First-principles data

We ran PBE on trigonal Al₅InP₆ [P31m] and found that its reciprocal of the direction-averaged inverse hole effective mass is 0.395 m₀ and its ΔE_mix vs. P63mc InP and P63mc AlP is 3.522 meV per atom. When bulk PbS0.5Se0.5 (alloy, Fm-3m) is measured, the band gap is 0.33 eV (300 K). When the orthorhombic ordered PbS₀.₅Se₀.₅(100) surface [Pmn2₁] (thickness t = 6.4 Å) is calculated with HSE06, the calculated smallest valence-to-conduction band gap at the same k-point is 1.489 eV. We ran PBEsol on Hf2PbSiO8 [I-4m2] (remark: doubtful) and found that its ΔEf is -2.62 eV atom⁻¹. When the (101) surface of Ca4SiGe [P4/mmm] (4.1 Å film) is calculated with PBEsol, the IP is 2.79 eV. We ran PBEsol on the (110) surface of Heusler Co2FeGe [Fm-3m] (8.0 Å film) and found that its specific surface energy is 1.88 J/m2. We ran r2SCAN on a neutral native indium interstitial in rhombohedral ordered InP₀.₅As₀.₅ [R3m] (32-atom host supercell, chemical potentials taken from the elemental phases) (remark: doubtful) and found that its formation energy is 3.41 eV. As measured, bulk ZnS0.5Te0.5 (alloy) has a band gap of 2.36 eV. When the trigonal ordered ZnS₀.₅Te₀.₅(112̄0) surface [P3m1] (thickness t = 6.1 Å) is calculated with PBEsol, the calculated bandgap energy is 2.10 eV. We ran rev-vdW-DF2 on a 2D sheet of rhombohedral SnSb₂S₂Te₂ [R3m] (2-layer slab) (remark: doubtful) and found that its electron affinity χ is 4.30 eV.